Computed values

Y2WO6 (space group P212121) / r2SCAN / nearest-neighbour W–O distance: 1.83 Å / nearest-neighbour Y–O distance: 2.21 Å
Zr4Mn2In5 (space group P2/m) / r2SCAN / magnetization: 0.24 T / spin polarisation at the Fermi level: -7 %
Fe2Ni (space group Cmcm) / r2SCAN / DOS at E_F: 0.73 per eV per atom
Ba4Zn3Ge5 (space group P-6m2) / r2SCAN / Im ε_inter at ħω = 0.5 eV: 14 / Im ε_inter at ħω = 0.75 eV: 10 / Im ε_inter at ħω = 1 eV: 9.0 / Im ε_inter at ħω = 1.25 eV: 14 / Im ε_inter at ħω = 1.5 eV: 19 / Im ε_inter at ħω = 2 eV: 13
GaSiAsS (space group P3m1) / r2SCAN+rVV10 / ratio of bulk modulus to shear modulus: 1.56 / longitudinal sound velocity: 4.15 km/s / transverse sound velocity: 2.44 km/s / average elastic wave velocity v_m: 2.71 km/s / Θ_D: 286 K / κ_ph,min: 0.63 W/m·K
Ba2ZnAsP (space group Pmmn) / r2SCAN+rVV10 / average atomic basin volume of barium from Bader analysis: 28.2 Å³ / average atomic basin volume of zinc from Bader analysis: 17.6 Å³ / average atomic basin volume of arsenic from Bader analysis: 39.0 Å³ / average atomic basin volume of phosphorus from Bader analysis: 34.5 Å³
Sr2Ga2Ge3 (space group Cmcm) / r2SCAN / λ at the reflectance dip: 450 nm / reflectance at the dip: 51 %
RbTl2RuF8 (space group P2/m) / r2SCAN / energy offset ΔE to the next same-spin valence band: 0.15 eV
Cu2CrSe4 (space group P-42m) / HSE06 / computed bandgap: 0.82 eV
Cs5H3Br2 (space group C2/m) / r2SCAN+rVV10 / nearest-neighbour Cs–H distance: 2.99 Å / nearest-neighbour Cs–Br distance: 3.63 Å
Ca3Ga2Ge3 (space group Cmcm) / r2SCAN / average QTAIM charge of Ca: 1.36 e / average QTAIM charge of Ga: -0.50 e / average QTAIM charge of Ge: -1.03 e
Pd2Au3Sn2 (space group C2/m) / r2SCAN / small-sphere absorption in water over the 400–700 nm range: 19 μm²/μm³ / small-sphere absorption in water over the 700–1350 nm range: 4.0 μm²/μm³
W7Mo5 (space group Cmmm) / r2SCAN / average volume per atom: 15.8 Å³ per atom
C12H9AuCl3N3 (space group P-1) / r2SCAN+rVV10 / computed E_g (direct): 1.62 eV / bandgap calculated with spin–orbit coupling (SOC): 1.64 eV
Ni2In-type MnNiGe / r2SCAN / Drude plasma frequency: 3.35 eV / r.m.s. Fermi speed: 4.31 ×10⁵ m/s / bulk resistivity × electron mean free path: 20.1 ×10⁻¹⁶ Ω m² / lowest free-carrier plasma energy: 2.84 eV / plasma frequency along the direction where it is highest: 4.19 eV / ρλ along the most favorable axis: 13.7 ×10⁻¹⁶ Ω m²
Na2Mn(PO4)F (space group P21/c) / r2SCAN+U / largest magnetic moment from the spin density integrated over an atomic sphere: 4.26 Bohr magnetons / stabilization energy of the best altermagnetic state over the best competing magnetic state: -0.3 meV per magnetic atom
BaSrPd (space group C2/m) / r2SCAN+rVV10 / average volume per atom: 41.9 Å³ per atom
MnCr2Se2S2 (space group F-43m) / r2SCAN / average QTAIM charge of Mn: 1.19 e / average QTAIM charge of Cr: 1.35 e / average QTAIM charge of Se: -0.89 e / average QTAIM charge of S: -1.06 e
Sc2HfAg (space group P4/mmm) / r2SCAN / DOS at E_F: 0.96 per eV per atom
Pd8InGa2 (space group Immm) / r2SCAN / Re ε_r at 633 nm wavelength: -6.5 / absorptive part ε_2 of the complex permittivity for 633 nm light: 22
LaZn2Ga (space group Amm2) / r2SCAN (remark: metallic, and in good metals electrons carry most of the heat) / ratio of bulk modulus to shear modulus: 1.66 / longitudinal sound velocity: 4.21 km/s / transverse sound velocity: 2.43 km/s / average elastic wave velocity v_m: 2.70 km/s / Θ_D: 294 K / κ_ph,min: 0.68 W/m·K
BaMg2Zn4Al (space group R-3m) / r2SCAN / Ba 5d projected DOS at the Fermi level (states/eV per Ba atom): 0.77 / Zn 3d projected DOS at the Fermi level (states/eV per Zn atom): 0.008 / Al 3p projected DOS at the Fermi level (states/eV per Al atom): 0.42
monoclinic Li2Co(SO4)2 / HSE06 / max. abs. magnetic moment per Co atom (within atomic spheres): 2.67 Bohr magnetons [lab value: ordered moment = 3.33 μB (for Co, 1.85 K, neutron powder diffraction)]
SrBiIn2O6 (space group R3) / r2SCAN shifted to the HSE06 gap / computed optical absorption onset relative to E_g: 0.36 eV / direct absorption onset at α = 10 μm⁻¹: 1.33 eV / linear absorption coefficient (direct transitions, 589 nm): 0.27 per μm / ideal solar cell efficiency for a 0.5 μm thick absorber with direct absorption only: 15.8 %
ZrMnFe (space group Pm) / r2SCAN / Zr 4d projected DOS at the Fermi level (states/eV per Zr atom): 0.60 / Mn 3d projected DOS at the Fermi level (states/eV per Mn atom): 0.51 / Fe 3d projected DOS at the Fermi level (states/eV per Fe atom): 0.43
Ba2YGeSe5 (space group Cmc2_1) / r2SCAN+rVV10 / DOS at E_F: 0.045 per eV per atom
Ca4Cu (space group C2/m) / r2SCAN (remark: metallic, and in good metals electrons carry most of the heat) / electronic part of the thermal conductivity at 300 K derived from the electrical resistivity via the W–F law: 33 W/m·K / ratio of bulk modulus to shear modulus: 2.79 / longitudinal sound velocity: 3.80 km/s / transverse sound velocity: 1.87 km/s / average elastic wave velocity v_m: 2.10 km/s / Θ_D: 192 K / κ_ph,min: 0.39 W/m·K
CsAg2AtCl2 (space group P2_1/m) / r2SCAN+rVV10 / average atomic basin volume of cesium from Bader analysis: 38.0 Å³ / average atomic basin volume of silver from Bader analysis: 20.6 Å³ / average atomic basin volume of astatine from Bader analysis: 48.0 Å³ / average atomic basin volume of chlorine from Bader analysis: 31.6 Å³
Li2Sr3Tl (space group P-3m1) / r2SCAN / computed bandgap: 0.00 eV
CuTaTe2 (space group P21/m) / r2SCAN / d_NN(Cu–Cu): 2.51 Å / nearest-neighbour Cu–Te distance: 2.58 Å / nearest-neighbour Ta–Te distance: 2.78 Å
ErNiC2 (space group Amm2) / r2SCAN / Er 5d orbital occupancy per atom: 2.0 / centre of gravity of the occupied Er 5d states with respect to the Fermi energy: -4.36 eV / Ni 3d orbital occupancy per atom: 8.7 / centre of gravity of the occupied Ni 3d states with respect to the Fermi energy: -3.00 eV / C 2p orbital occupancy per atom: 3.3 / centre of gravity of the occupied C 2p states with respect to the Fermi energy: -5.77 eV
Ti2VGe2 (space group P4/mbm) / r2SCAN / d_NN(Ge–Ge): 2.51 Å / nearest-neighbour Ti–Ge distance: 2.55 Å / nearest-neighbour V–Ge distance: 2.57 Å